Computed values

According to PBEsol, LuNb2Al4 intermetallic [I4/mmm] (+3% biaxial strain in the (001) plane) has an average DOS within approximately ±0.2 eV of the Fermi level of 0.561 states/eV per atom, an E_strained − E_unstrained of 22.75 meV/atom and a ⟨σ∥⟩ (tension positive) of 6.203 GPa.
At the r2SCAN level, Mn5In [Cmmm] (remark: doubtful: it relaxed to a cell whose proportions differ from the given one's by over 8%) shows an average DOS within approximately ±0.2 eV of the Fermi level of 0.515 states/eV per atom, a degree of spin polarisation around EF of -23.97 % and a largest local magnetic moment (spin contribution) of 4.098 μB.
At the SCAN level, lead zinc selenide (PbZn4Se5) [I4/mmm] shows an average DOS within approximately ±0.2 eV of the Fermi level of 0.142 states/eV per atom.
At the v2-sregTM level, Ta4Mn [I4/m] (on the lattice of Ta4Mo) shows an average DOS within approximately ±0.2 eV of the Fermi level of 0.905 states/eV per atom.
At the BEEF-vdW level, Mg5Ag3 intermetallic [Cmmm] shows an average DOS within approximately ±0.2 eV of the Fermi level of 0.284 states/eV per atom.
At the r2SCAN level, RhCuPt3 [I4mm] shows an average DOS within approximately ±0.2 eV of the Fermi level of 0.679 states/eV per atom.
At the MS0 level, Ni3In2 intermetallic [P-3m1] shows an average DOS within approximately ±0.2 eV of the Fermi level of 0.771 states/eV per atom.
At the rVV10 level, iron gallium sulfide (Fe2Ga2S5) [P-3m1] (remark: not the ground state) shows an average DOS within approximately ±0.2 eV of the Fermi level of 0.841 states/eV per atom, a degree of spin polarisation around EF of -63.13 % and a largest local magnetic moment (spin contribution) of 3.206 μB.
At the PBEsol level, La4PtNi2Pd intermetallic [Pmm2] shows an average DOS within approximately ±0.2 eV of the Fermi level of 0.770 states/eV per atom.
At the HSE06 level, BaCu2Al intermetallic [R-3m] shows an average DOS within approximately ±0.2 eV of the Fermi level of 0.456 states/eV per atom and a mean Fermi velocity ⟨vF⟩ of 6.604 10⁵ m/s.
At the MS-PBEl level, LaLu5IrSe2 [Amm2] (on the lattice of LaLu5IrTe2) shows an average DOS within approximately ±0.2 eV of the Fermi level of 0.843 states/eV per atom.
At the PBEsol level, niobium chromium osmium boride (Nb4CrOsB4) [P4/m] shows an average DOS within approximately ±0.2 eV of the Fermi level of 0.490 states/eV per atom, a shear modulus (VRH average) of 181.7 GPa, a Hill Young's modulus EH of 451.7 GPa, a second-order elastic constant C11 of 534.8 GPa, a second-order elastic constant C12 of 141.2 GPa and a second-order elastic constant C13 of 217.8 GPa.
According to MS-PBEl, ordered Hf0.75Zr0.25Fe [P4/mmm] (+2.25% shear strain between [110] and [001]) has an average DOS within approximately ±0.2 eV of the Fermi level of 0.181 states/eV per atom.
At the SOGGA11 level, chromium rhodium arsenide (CrRhAs) [P-62m] (spins up-up-down) shows an average DOS within approximately ±0.2 eV of the Fermi level of 0.658 states/eV per atom, a degree of spin polarisation around EF of -6.13 %, a largest local magnetic moment (spin contribution) of 3.285 μB and a ΔE relative to the FM-initialised state of -26.47 meV per Cr atom. Experimentally, CrRhAs (P-62m) has an ordered moment of 2.21 μB (for Cr, 3.5 K, neutron powder diffraction).
At the PBEsol+SOC level, VPt2Ge [I4/mmm] (remark: not the ground state) shows an average DOS within approximately ±0.2 eV of the Fermi level of 0.737 states/eV per atom, a largest local magnetic moment (spin contribution) of 1.115 μB and a largest single-atom μ_orb (magnitude) of 0.011 μB.
According to HSE06, LaY3Ag2 intermetallic [P4/mmm] (+3.6% uniaxial strain along [110]) has an average DOS within approximately ±0.2 eV of the Fermi level of 0.915 states/eV per atom, an E_strained − E_unstrained of 6.488 meV/atom and a stress along the uniaxial loading direction (positive for tension) of 2.171 GPa.